{"formula": "antifluorite lithium sulfide", "sg": "Fm-3m", "xc": "PBE", "atomic volume [Å³ per atom]": 16, "experiment": "volume 15.62 Å³/atom (diffraction)"}
{"formula": "vacancy-ordered double perovskite cesium hexachlorotitanate", "xc": "PET-OMAD-S (machine-learned potential)", "atomic volume [Å³ per atom]": 29, "experiment": "volume 29.64 Å³/atom (diffraction)"}